DFT results

Compound; Symmetry; expt.; Method; Result
CaAgIn; Imm2; -; DFT (r2SCAN); DOS at the Fermi level 0.48 per eV per atom
Cs2VBr5; I4mm; -; hybrid DFT (HSE06); magnitude of the largest V magnetic moment within atomic spheres 1.77 μB
C6H6O6U; Pnnm; -; hybrid DFT (HSE06); calculated energy gap 4.0 eV
K4MgPu3O12; Im-3m; -; DFT (r2SCAN); net spin moment 0.3 μB per atom
Ni2IrPdSi2; P4mm; -; DFT (r2SCAN); "R at λ = 450 nm 49 %; R at λ = 550 nm 49 %; R at λ = 633 nm 51 %; R at λ = 650 nm 52 %"
(H3O)SO3Cl; Pnma; -; r2SCAN+rVV10; "zz component of the S electric-field-gradient tensor in its principal axis system 5.64 ×10²¹ V/m²; electric field gradient asymmetry η at the sulfur nucleus 0.09; absolute value of the nuclear quadrupole coupling constant of sulfur 9.46 MHz; maximum sulfur nuclear quadrupole resonance (NQR) frequency 4.74 MHz; zz component of the Cl electric-field-gradient tensor in its principal axis system 33.9 ×10²¹ V/m²; electric field gradient asymmetry η at the chlorine nucleus 0.01"
AgHg5O6; P-1; -; r2SCAN+rVV10 shifted to the HSE06 gap; "calculated absorption edge offset above Eg 0.28 eV; direct absorption edge (α = 10 μm⁻¹) 1.73 eV; direct absorption coefficient at 589 nm 5.2 per μm; maximum theoretical PV efficiency for a 0.5-micrometer-thick absorber (direct absorption only) 23.5 %"
BaPdPtAu3; P-6m2; -; DFT (r2SCAN); V/N 21 A^3/atom
BaCr2O7; C2/c; volume 16.02 Å³/atom (diffraction); DFT (r2SCAN); V/N 16 A^3/atom
Pb3CuO4; Cmcm; -; r2SCAN+rVV10; "mdh* 3.6 m_0; effective valence band density of states (300 K) 1.7e+20 cm⁻³; splitting between the top valence band and the next same-spin band 0.00 eV"
Sr2Ni15Cu2; R-3m; -; DFT (r2SCAN); "average Bader charge of Sr 1.31 e; average Bader charge of Ni -0.18 e; average Bader charge of Cu 0.06 e"
PrGdV2O8; I-4m2; -; DFT (r2SCAN); "in-plane (ab) hole effective mass 3.5 m_0; hole effective mass along c 7.7 m_0"
CdFe2Br8; C2/m; -; r2SCAN+U+rVV10; "average Bader charge of Cd 1.09 e; average Bader charge of Fe 1.41 e; average Bader charge of Br -0.49 e"
BeIn2Br4; P21/m; -; r2SCAN+rVV10; energy separation between the two highest valence bands 0.02 eV
PdAg2Sn4; C2/m; -; DFT (r2SCAN); "stiffness matrix element C11 122 GPa; stiffness matrix element C12 53.2 GPa; stiffness matrix element C13 51.2 GPa; stiffness matrix element C22 108 GPa; stiffness matrix element C23 68.1 GPa; stiffness matrix element C33 107 GPa"
SrInSe2; P4/mmm; -; r2SCAN+rVV10; "dNN(In–Se) 3.03 Å; dNN(Sr–Se) 3.03 Å"